Calculated properties

Crystal; Space group; Theory; Remark; Aggregate shear modulus [GPa]; Isotropic Young's modulus [GPa]; Isotropic Poisson ratio ν; Elastic stiffness c11 [GPa]; Elastic stiffness c12 [GPa]; Elastic stiffness c13 [GPa]; lab value
β-gallium sesquioxide; -; vdW-DF-cx; -; 71.0; 186; 0.313; 216; 113; 130; shear modulus 79.9 GPa (single crystal, resonant ultrasound spectroscopy), Young's modulus 261 GPa (β, single crystal, nanomechanical resonators), Poisson's ratio 0.31 (single crystal, resonant ultrasound spectroscopy)
hcp elemental terbium; -; GGA-PBEsol; -; 24.6; 61.6; 0.254; 73.9; 22.0; 25.0; shear modulus 22.9 GPa (hcp), Young's modulus 55.7 GPa (CRC handbook value), Poisson's ratio 0.255 (alpha, hcp), C11 69.2 GPa (hexagonal, single crystal, 298 K), C12 24.65 GPa (295 K, measured values compiled by Hearmon), C13 21.8 GPa (hexagonal, single crystal, 298 K)
BaV2O6·H2O; P2_12_12_1; B3LYP; it relaxed far from the starting structure; 14.5; 34.5; 0.191; 52.0; 14.6; 10.2; -
chalcopyrite cadmium germanium diarsenide; -; r2SCAN+rVV10; -; 30.9; 79.8; 0.292; 94.8; 49.2; 51.6; shear modulus 28 GPa, Young's modulus 76.2 GPa, Poisson's ratio 0.32, C11 98 GPa (single crystal), C12 60.5 GPa (single crystal), C13 59.6 GPa (single crystal)